Simulation summary

Calculations on ZrHfO4 in P-42_1m, No. 113 with r²SCAN yield a V/N of 13 Å³ per atom. With PET-OMAD-S (machine-learned potential), we obtain for GaIn2As2P in Cm, No. 8 a V/N of 25 Å³ per atom. Calculations on zincblende BN (under uniaxial strain of +1% in the [001] direction) with non-SCC DFTB (tight binding) yield a V/N of 6 Å³ per atom. Experiment gives unstrained BN (F-43m) a volume of 5.91 Å³/atom (diffraction). With PBEsol, we obtain for Y3Ba in P4/mmm, No. 123 an E_form of 0.1 eV/atom.